tetragonal CaMgHf2P4 [P4/mmm, tetragonal], neutral Ca interstitial, 32-atom simulation cell by r²SCAN → average DOS within approximately ±0.4 eV of the Fermi level 0.160 states/eV per atom
orthorhombic nickel germanide by LDA → mean atomic volume 12.7 Å^3/atom; vs measured: volume = 13.40 Å³/atom (diffraction)
orthorhombic ScTaB4 [Pmmm, orthorhombic], neutral C interstitial, 24-atom simulation cell by GGA-PBEsol → largest displacement of a host atom 0.492 Å
rock salt tin monophosphide [Fm-3m, cubic] by revPBE → average DOS within approximately ±0.4 eV of the Fermi level 0.331 states/eV per atom
(11-20) trigonal InGaAlAs3 surface [P3m1, trigonal], 8.3 Å thick by HSE06 → theoretical E_g^dir 1.849 eV
rhombohedral ScTaC2 [R-3m, rhombohedral] by r²SCAN → average DOS within approximately ±0.4 eV of the Fermi level 0.139 states/eV per atom
(11-20) rhombohedral Si5CGe4 surface [R3m, rhombohedral], 7.5 Å thick by r²SCAN → average DOS within approximately ±0.2 eV of the Fermi level 0.217 states/eV per atom
silicon-II by LDA → average DOS within approximately ±0.4 eV of the Fermi level 0.352 states/eV per atom